Computed values

crystal, space group, system, method, atomic volume [A^3/atom], measured
monoclinic indium monoselenide, -, external pressure of 1.5 GPa, r2SCAN+rVV10, 25.2, -
LaLuSc2O6, R32, -, MACE-MPA-0 (machine-learned potential), 13.0, -
Pd1 S1 Se1, "Pca21, #29", -1.5% biaxial strain parallel to (001), rVV10, 20.8, -
tantalum hemicarbide, "Fd-3m, #227", -, r2SCAN meta-GGA, 13.9, "Ta2C (P-3m1): volume 13.77 Å³/atom (293 K, diffraction)"
Co2 Fe1 Ni1, "I4/mmm, #139", -, DFT (PBE), 11.1, -
cadmium fluoride, "P42/mnm, #136", +1.2% biaxial strain parallel to (001), DFT (PBEsol), 15.6, unstrained CdF2 (Fm-3m): volume 13.03 Å³/atom (diffraction)
In1 Si1, "I-4m2, #119", external pressure of 1.5 GPa, DFT (PBEsol), 20.2, -
lanthanum aluminate, "I4/mcm, #140", under uniaxial strain of +1% in the [001] direction, PET-MAD-S 1.6 (machine-learned potential), 10.8, unstrained LaAlO3 (Pm-3m): volume 11.11 Å³/atom (diffraction)